DFT results

ZnSb2O6 (#162)
functional: HSE06
theoretical least direct gap: 3.60 eV
expt.: ZnSb2O6 (P42/mnm): band gap = 3.31 eV (single crystal, 295 K, UV-vis absorption edge)

rhombohedral In2O3
functional: HSE06
theoretical least direct gap: 2.74 eV
expt.: In2O3 (cubic bixbyite, Ia-3): band gap = 2.9 eV

ZrNF (#129)
functional: HSE06+D3
theoretical least direct gap: 0.13 eV
density: 5.16 g/cm³
energy above competing phases: 348 meV/atom

Al2Te3 (#9)
functional: HSE06
theoretical least direct gap: 2.25 eV
expt.: Al2Te3 (wurtzite, P63mc): optical gap = 2.2 eV (300 K)

CsNa3TiO4 (#63)
functional: HSE06
theoretical least direct gap: 4.82 eV

LiBeN (P21/c)
functional: HSE06
theoretical least direct gap: 3.22 eV

BaInSiH (#156)
functional: HSE06
theoretical least direct gap: 1.46 eV

LaTaO2F4 (P21/m)
functional: HSE06
theoretical least direct gap: 6.03 eV

Th2N2S (#164)
functional: HSE06
theoretical least direct gap: 2.60 eV

Ca3Be4Zn2As6 (#12)
functional: HSE06
theoretical least direct gap: 2.26 eV

RbPaO3 (R-3)
functional: HSE06
theoretical least direct gap: 5.53 eV

spinel HgAl2S4
functional: HSE06
theoretical least direct gap: 2.37 eV

Li2CN2 (#139)
functional: HSE06
theoretical least direct gap: 4.92 eV

K2ZrF6 (#31)
functional: r2SCAN
theoretical least direct gap: 7.12 eV

Zn3S2F2 (#119)
functional: HSE06
theoretical least direct gap: 3.80 eV

PbThOS2 (P4/nmm)
functional: r2SCAN+rVV10
theoretical least direct gap: 1.21 eV